When SiI4 (Pa-3) is measured, the formation enthalpy is -189.5 kJ/mol (298 K). When SiI₄ [Pa-3, No. 205] is calculated with DFT (r2SCAN), the formation energy is -0.4 eV/atom. We ran PBE+D3 on stannite Cu₂CdSnSe₄ and found that its formation energy is -0.3 eV/atom. When B2 TmAu is calculated with DFT-PBEsol, the formation energy is -0.9 eV/atom. In the lab, NaClO3 (P213) shows a formation enthalpy of -83.6 kcal/mol (291 K). We ran r2SCAN+D3 on cubic NaClO₃ and found that its formation energy is -0.8 eV/atom. When KSb₅S₈ [Pc, No. 7] is calculated with r2SCAN+rVV10, corrected for spin-orbit coupling, the formation energy is -0.5 eV/atom. Experiment gives LaC2 (I4/mmm) a formation enthalpy of -17 kcal/mol (298 K). We ran optB86b-vdW on CaC2-type LaC₂ and found that its formation energy is -0.2 eV/atom. When KCu4AsS4 [P21] is calculated with r2SCAN+rVV10, the formation energy is -0.5 eV/atom. Experiment gives Tl2S (anti-CdI2 type) a formation enthalpy of -97 kJ/mol. When carlinite (Tl₂S) is calculated with rVV10, the formation energy is -0.4 eV/atom. Experiment gives GdN (Fm-3m) a formation enthalpy of -331 kJ/mol (rock salt). We ran PBE0 on GdN [Fm-3m] and found that its formation energy is -1.6 eV/atom. In experiments on K2B4O7 (phase not stated), the formation enthalpy is -796.9 kcal/mol (polycrystal, 298 K, solution calorimetry). We ran MACE-MPA-0 (a learned potential that was trained on PBE), at its own relaxed structure and not DFT's on K₂B₄O₇ [P-1, No. 2] and found that its formation energy is -2.4 eV/atom. When Cs₂Ba₃(P₂O₇)₂ [P2₁2₁2₁, No. 19] is calculated with DFT (r2SCAN), the formation energy is -2.9 eV/atom. Measurements on SrTiO3 (Pm-3m) find a formation enthalpy of -1671 kJ/mol (298 K, Kubaschewski's thermochemical tables). We ran vdW-DF2 on cubic SrTiO₃ [Pm-3m, No. 221] and found that its formation energy is -3.5 eV/atom. As measured, CdSb (Pbca) has a formation enthalpy of -15.1 kJ/mol (298 K). When CdSb [Pbca] is calculated with DFT-PBE, the formation energy is 0.0 eV/atom. We ran vdW-DF-cx on zircon-type EuVO₄ and found that its formation energy is -2.8 eV/atom. Experimentally, PdS (P42/m) has a formation enthalpy of -75 kJ/mol, or -0.389 eV/atom. We ran SCAN on tetragonal PdS and found that its formation energy is -0.5 eV/atom. Experimentally, ZrMo2 (Fd-3m) has a formation enthalpy of -17.4 kJ/mol, or -0.06011 eV/atom (powder, high-temperature direct synthesis calorimetry). We ran PBE0 on C15 ZrMo₂ and found that its formation energy is -0.1 eV/atom.